Calculated properties

| Formula | Symmetry | System | Method | Result | measured |
|---|---|---|---|---|---|
| NiCu4P2 | Cmcm | - | r2SCAN+rVV10 | mass per unit volume 7.02 g/cm³; energy relative to competing phases 19 meV per atom; crystal binding energy relative to isolated atoms 4.25 eV atom⁻¹; density of states at the Fermi energy 0.40 per eV per atom | - |
| P2O5 | C2/c | - | DFT-r2SCAN | volume per atom 13 Å3/atom | P2O5 (Pnma): volume 11.69 Å³/atom (diffraction) |
| VHfB4 | Pbam | - | DFT-r2SCAN | mass per unit volume 8.30 g/cm³; energy relative to competing phases 120 meV per atom; crystal binding energy relative to isolated atoms 6.77 eV atom⁻¹; density of states at the Fermi energy 0.27 per eV per atom | - |
| CuNb3 | Pm-3n | - | DFT-r2SCAN | volume per atom 17 Å3/atom | - |
| Mn2Fe3Ge3 | Cmcm | (100) surface | DFT-r2SCAN | electron work function 4.9 eV | - |
| VBaSe4 | P4/nbm | - | DFT-r2SCAN | heat of formation -1.1 eV atom⁻¹ | - |
| MoNb5Sb2 | I4/mcm | - | DFT-r2SCAN | first-step H2 uptake by mass 0.61 % | - |
| CrCs10As14O4I2 | P1 | - | r2SCAN+rVV10 | mass per unit volume 4.10 g/cm³; energy relative to competing phases 48 meV per atom; crystal binding energy relative to isolated atoms 3.23 eV atom⁻¹ | - |
| WFe6O12 | R-3 | - | DFT-r2SCAN | spin-spiral stabilization energy relative to the most stable collinear configuration 4.9 meV per magnetic atom; turn angle per unit length of the magnetic spiral 306 ° per nm; modulation period of the spiral spin structure 12 Å; canting angle from collinear alignment of the spin spiral's closest spins that rotate relative to each other 79 deg | - |
| GeMo2N4 | Aem2 | - | DFT-r2SCAN | mass per unit volume 6.70 g/cm³; crystal binding energy relative to isolated atoms 5.31 eV atom⁻¹; density of states at the Fermi energy 0.02 per eV per atom | - |
| ZnCdGe2As2P2 | C2 | light: sun, lifetime: 1, gap: HSE06, bands: semilocal | AMSET (on r2SCAN's bands) | μ_n in the cell 3318.4 cm² V⁻¹ s⁻¹; μ_p in the cell 346.0 cm² V⁻¹ s⁻¹ | - |
| Fe6AlTi4O20As | C2 | - | r2SCAN+U | mass per unit volume 3.94 g/cm³; energy relative to competing phases 107 meV per atom | - |
| Ti3Zn2O8 | P6_3mc | - | DFT-r2SCAN | volume per atom 11 Å3/atom | - |
| Al2CuSbO6 | I4_1/amd | - | r2SCAN+rVV10 | volume per atom 11 Å3/atom | - |
| NiNb3 | Pm-3n | - | anisotropic Eliashberg theory in r2SCAN | anisotropic Eliashberg T_c (r2SCAN) 10.8 K | - |
| Y3AlN4 | P-421c | - | DFT-r2SCAN | calculated E_g (direct) 3.15 eV | - |